Simulation summary

Q: What does HSE06+D3(BJ) give for the point defect P_S (site 1 of 2) in SnPt₃S₄Se₄ (space group P-3m1) (1/16 substitution)?
A: The computed largest gap near E_F is 0.449 eV and the computed E_LUMO − E_HOMO is 0.000 eV.

Q: What does optB88-vdW give for Y₂CI₂ (space group R-3m)?
A: The computed largest gap near E_F is 0.508 eV and the computed E_LUMO − E_HOMO is 0.508 eV.

Q: What does HSE06 hybrid DFT give for Sn substituting for Ge (next to 1 Al and 3 Ge) in AlGeP (space group P3m1) (1 in 8)?
A: The computed largest gap near E_F is 1.024 eV and the computed E_LUMO − E_HOMO is 1.024 eV.

Task: estimate the HSE06 hybrid DFT result for NaHgF₃ (space group R3c).
Answer: computed largest gap near E_F 3.431 eV and computed E_LUMO − E_HOMO 3.431 eV

Q: What does HSE06 hybrid DFT give for the point defect Si_Ge× in SiGe (space group P4₁22) (64-atom supercell)?
A: The computed largest gap near E_F is 1.003 eV and the computed E_LUMO − E_HOMO is 1.003 eV.
Measurements on Si0.5Ge0.5 (alloy, amorphous) find an optical gap of 1.43 eV (film, hydrogenated a-Si,Ge:H, about 50 at.% Ge, magnetron sputtered, Tauc plot).

Task: estimate the HSE06+D3(BJ) result for the point defect Sn_Nb in NbOBrI₂ (space group C2) (with 25% tin).
Answer: computed largest gap near E_F 1.310 eV and computed E_LUMO − E_HOMO 0.000 eV

Q: What does rSCAN give for a neutral Sc vacancy (site 4 of 4) in Sc4InGaN6 (space group Pmm2) (24-atom cell) (remark: doubtful: the moment doesn't fit the electron count, so bands are partly filled on this k-mesh)?
A: The computed largest gap near E_F is 1.394 eV and the computed E_LUMO − E_HOMO is 0.000 eV.

Q: What does WC give for the point defect Sn_V in Ca₃V₂O₈ (space group C2/m) (1/8 substitution)?
A: The computed largest gap near E_F is 3.237 eV and the computed E_LUMO − E_HOMO is 0.202 eV.
In experiments on undoped Ca3V2O8 (R3c), the band gap is 3.55 eV (powder, UV-vis diffuse reflectance).

Q: What does HSE06 hybrid DFT give for Pb₂CdSnS₄ (space group Pmm2)?
A: The computed largest gap near E_F is 0.206 eV and the computed E_LUMO − E_HOMO is 0.206 eV.

Q: What does DFT-LDA give for the point defect Br_I (site 2 of 3) in Ta₃TeI₇ (space group P6₃mc) (1/28 substitution)?
A: The computed largest gap near E_F is 0.474 eV and the computed E_LUMO − E_HOMO is 0.474 eV.

Task: estimate the HSE06 hybrid DFT result for the point defect Ag_Cd in Cs₄CdZnPb₂ (space group C2/m) (1/4 substitution).
Answer: computed largest gap near E_F 0.274 eV, total spin moment per cell 1 μ_B and largest on-site spin moment 0.114 μ_B

Q: What does HSE06 hybrid DFT give for Ge substituting for In in InAl3B2P6 (space group P1) (1 in 4)?
A: The computed largest gap near E_F is 1.285 eV and the computed E_LUMO − E_HOMO is 0.000 eV.

Q: What does HSE06 hybrid DFT give for the point defect V_O× in Rb₇Au₅O₂ (space group Immm) (28-atom supercell) (remark: doubtful: a label or description may not fit the structure that was computed)?
A: The computed largest gap near E_F is 0.269 eV and the computed E_LUMO − E_HOMO is 0.269 eV.

Task: estimate the HSE06 hybrid DFT result for Al substituting for Cd in Cs3CdH5 (space group I4/mcm) (1 in 4).
Answer: computed largest gap near E_F 3.347 eV and computed E_LUMO − E_HOMO 0.000 eV

Task: estimate the r2SCAN+D3(BJ)-ATM result for the point defect V_N× in CuH₃NCl (space group I2₁3) (48-atom supercell).
Answer: computed largest gap near E_F 2.163 eV and computed E_LUMO − E_HOMO 0.000 eV

Q: What does HSE06 hybrid DFT give for the point defect V_B× in Al₃B₂As₅ (space group I-4m2) (50-atom supercell)?
A: The computed largest gap near E_F is 0.876 eV and the computed E_LUMO − E_HOMO is 0.000 eV.

Q: What does GW (G0W0 from r2SCAN) give for the point defect As_Te in CdGa₂Se₂Te₂ (space group C2) (1/10 substitution)?
A: The computed largest gap near E_F is 1.079 eV and the computed E_LUMO − E_HOMO is 1.079 eV.

Q: What does DD-PBE0 give for V substituting for Si in SiS2 (space group P21/c) (1 in 12)?
A: The computed largest gap near E_F is 2.919 eV, the computed E_LUMO − E_HOMO is 2.919 eV, the total spin moment per cell is 1 μ_B and the largest on-site spin moment is 1.013 μ_B.

Task: estimate the HSEsol result for the point defect In_Cd (site 4 of 5) in Cd₅ZnSTe₅ (space group P3m1) (1/15 substitution).
Answer: computed largest gap near E_F 0.424 eV and computed E_LUMO − E_HOMO 0.000 eV

Task: estimate the HSE06 hybrid DFT result for ScAgTe₂ (space group P2/m).
Answer: computed largest gap near E_F 0.892 eV and computed E_LUMO − E_HOMO 0.892 eV

Q: What does HSE06 hybrid DFT give for InS (space group Pnnm)?
A: The computed largest gap near E_F is 2.182 eV and the computed E_LUMO − E_HOMO is 2.182 eV.
When it is measured, the band gap is 2.11 eV (orthorhombic, single crystal, 10 K, optical absorption).

Task: estimate the r2SCAN0 result for the point defect Ti_Zn in Cu₂ZnSnS₄ (space group I-4) (1/5 substitution).
Answer: computed largest gap near E_F 1.353 eV

Task: estimate the GW (G0W0 from PBEsol) result for Y₂Te₃ (space group Fddd).
Answer: computed largest gap near E_F 1.192 eV and computed E_LUMO − E_HOMO 1.192 eV

Q: What does SCAN+rVV10 give for the point defect In_Si (next to 2 Ge and 2 Si) in SnGe₃Si₆ (space group I-4m2) (1/30 substitution)?
A: The computed largest gap near E_F is 0.386 eV and the computed E_LUMO − E_HOMO is 0.000 eV.

Q: What does HSE06 hybrid DFT give for Ba₃Zr₂TiO₉ (space group P-3m1)?
A: The computed largest gap near E_F is 4.047 eV and the computed E_LUMO − E_HOMO is 4.047 eV.

Task: estimate the r2SCAN meta-GGA result for BaAg₂GeSeTe₃ (space group P1).
Answer: computed largest gap near E_F 0.395 eV and computed E_LUMO − E_HOMO 0.317 eV

Q: What does optPBE-vdW give for the point defect Snᵢ× in Cd₄Sn₅GeO₁₆ (space group P-1) (26-atom supercell)?
A: The computed largest gap near E_F is 0.679 eV and the computed E_LUMO − E_HOMO is 0.679 eV.

Q: What does HSE06 hybrid DFT give for ferroelectric LiTaO₃ (space group R3c)?
A: The computed largest gap near E_F is 5.296 eV and the computed E_LUMO − E_HOMO is 5.296 eV.
Experiment gives LiTaO3 (R3c) a band gap of 4.5 eV (UV absorption edge).

Task: estimate the HSE06 hybrid DFT result for the point defect Pt_S× (site 1 of 4) in a sheet of SnPt₃S₈ (36-atom supercell).
Answer: computed largest gap near E_F 2.302 eV and computed E_LUMO − E_HOMO 2.302 eV

Task: estimate the r2SCAN+rVV10 result for the point defect Bi_Pt in 1T-PtS₂ (space group P-3m1) (1/9 substitution).
Answer: computed largest gap near E_F 0.462 eV and computed E_LUMO − E_HOMO 0.125 eV
Experiment gives undoped PtS2 (P-3m1) a band gap of 0.95 eV (layer-type structure).

Task: estimate the evGW0@r2SCAN result for Rh substituting for Ge (site 1 of 3) in CaGe2O5 (space group P-1) (1 in 8).
Answer: computed largest gap near E_F 2.684 eV and computed E_LUMO − E_HOMO 2.684 eV

Q: What does r2SCANh give for the point defect Nb_Hf (site 1 of 2) in Hf₃SnS₈ (space group P2/m) (1/6 substitution) (remark: doubtful: the moment doesn't fit the electron count, so bands are partly filled on this k-mesh)?
A: The computed largest gap near E_F is 0.352 eV, the computed E_LUMO − E_HOMO is 0.000 eV, the total spin moment per cell is 0.750 μ_B and the largest on-site spin moment is 0.362 μ_B.